{"compound": "KInTe₂", "space_group": "I4/mcm, tetragonal", "measured": "a = 8.52, c = 7.39 Å", "method": "DFT-r2SCAN", "cell length a [Å]": 8.733, "cell length c [Å]": 7.391}
{"compound": "Ta₂O₅", "space_group": "Cmmm, orthorhombic", "system": "(010) face, d_slab = 19.7 Å", "method": "DFT-r2SCAN", "remark": "doubtful: it includes the strain energy of another functional's geometry", "surface energy σ [J/m²]": 0.8}
{"compound": "Li₄MgHg₂Ge", "space_group": "R3m, rhombohedral", "system": "(11-20) face, d_slab = 11.4 Å", "method": "vdW-DF", "remark": "doubtful: it includes the strain energy of another functional's geometry", "surface energy σ [J/m²]": 0.8}
{"compound": "MgSiO₃", "system": "(100) thin film, approximately 10 Å thick, indexed in the unit cell of the ordered structure", "method": "vdW-DF2", "valence band maximum below the vacuum level [eV]": 6.8}
{"compound": "Hf₆C₅", "space_group": "C2/m, monoclinic", "system": "(110) face, d_slab = 4.7 Å", "method": "DFT-r2SCAN", "theoretical VBM–CBM gap [eV]": 0.0}
{"compound": "HfWSn2Si4O16", "space_group": "P-4m2", "method": "DFT-PBEsol", "average volume per atom [Å3/atom]": 11}
{"compound": "HfSeTe", "space_group": "P3m1, trigonal", "system": "bismuth substituting for selenium, site fraction 1/9", "method": "vdW-DF", "remark": "doubtful: it includes the strain energy of another functional's geometry", "substitution energy [eV]": 2.9}
{"compound": "Co₂NiCl₅Br", "space_group": "Cm, monoclinic", "method": "rev-vdW-DF2", "net spin moment [Bohr magnetons per atom]": 0.9}
{"compound": "Fe₂CoNi", "space_group": "Imm2, orthorhombic", "method": "DFT-PBE", "net spin moment [Bohr magnetons per atom]": 1.8}
{"compound": "ferroelectric LiNbO3", "space_group": "R3c", "system": "(11-20) surface, 5.1 Å film", "method": "DFT-PBE", "valence band maximum below the vacuum level [eV]": 6.4}
{"compound": "cubic AlSb", "measured": "bulk modulus = 57.3 GPa (4-coordinated)", "method": "DFT-PBEsol", "bulk elastic modulus [GPa]": 54}
{"compound": "TaMoCN", "space_group": "P-6m2, hexagonal", "system": "(11-20) face, d_slab = 5.4 Å", "method": "PET-OMAD-S (machine-learned potential)", "surface energy σ [J/m²]": 1.4}
{"compound": "ordered NaTa₀.₅Nb₀.₅O₃", "space_group": "R3, rhombohedral", "system": "zirconium substituting for tantalum, site fraction 1/4", "method": "vdW-DF-cx", "net spin magnetization integrated over the cell [μB]": 0.999, "largest atomic spin magnetic moment [μB]": 0.100}
{"compound": "trigonal Te", "space_group": "P3₁21, trigonal", "measured": "a = 4.457, c = 5.926 Å (hexagonal A8), density = 6.232 g/cm³ (298 K)", "method": "DFT-PBE", "cell length a [Å]": 4.496, "cell length c [Å]": 5.943, "ρ [g/cm^3]": 6.111, "nearest-neighbor distance averaged over all atoms [Å]": 2.884, "minimum nearest-neighbour distance [Å]": 2.884}
{"compound": "InSb-I", "system": "(110) face, d_slab = 14.1 Å", "measured": "ionisation energy = 4.77 eV (single crystal, (110) face, photoelectric threshold)", "method": "DFT-PBEsol", "valence band maximum below the vacuum level [eV]": 4.5}
{"compound": "Si2CGe", "space_group": "Pmn21", "system": "(100) surface, 5.1 Å film", "method": "DFT-PBE", "electronic DOS in a window of about ±0.2 eV centered on the Fermi energy [states/eV per atom]": 0.450}
{"compound": "fcc Ag", "measured": "volume = 17.06 Å³/atom (diffraction)", "method": "DFT-PBEsol", "average volume per atom [Å3/atom]": 17}
{"compound": "Co₂NiSi₆", "space_group": "Immm, orthorhombic", "method": "DFT-PBEsol", "average volume per atom [Å3/atom]": 13}
{"compound": "scheelite-type NaO4I", "space_group": "I41/a", "system": "(001) surface, 8.8 Å film", "method": "SCAN", "remark": "doubtful: it includes the strain energy of another functional's geometry", "surface energy σ [J/m²]": 0.3}
{"compound": "ordered Ga₀.₅Al₀.₅As₀.₂₅Sb₀.₇₅", "space_group": "Pm, monoclinic", "system": "neutral antimony vacancy (site 3 of 3), 32-atom host supercell, chemical potentials taken from the elemental phases", "method": "PBEsol+D3(BJ)", "remark": "doubtful: it includes the strain energy of another functional's geometry", "formation energy [eV]": 2.8}
{"compound": "Cs₂PtC₂", "space_group": "P-3m1, trigonal", "measured": "volume = 28.71 Å³/atom (diffraction)", "method": "DFT-r2SCAN", "average volume per atom [Å3/atom]": 29}
{"compound": "Ni₃Ga₂Sb₂", "space_group": "C2/m, monoclinic", "method": "MACE-MPA-0 (machine-learned potential)", "average volume per atom [Å3/atom]": 17}
{"compound": "ordered W₀.₄Mo₀.₆C", "space_group": "P-6m2, hexagonal", "system": "neutral tungsten vacancy, 40-atom host supercell, chemical potentials taken from the elemental phases", "method": "PET-OMat-S (machine-learned potential)", "formation energy [eV]": 5.6}
{"compound": "GaBP2", "space_group": "R3m", "system": "neutral P vacancy (next to 3 B and 1 Ga), under +1% of biaxial strain in the (0001) plane ({111} on the underlying cubic axes), 28-atom cell", "method": "DFT-PBEsol", "remark": "doubtful", "net spin magnetization integrated over the cell [μB]": 0.000, "largest atomic spin magnetic moment [μB]": 0.000}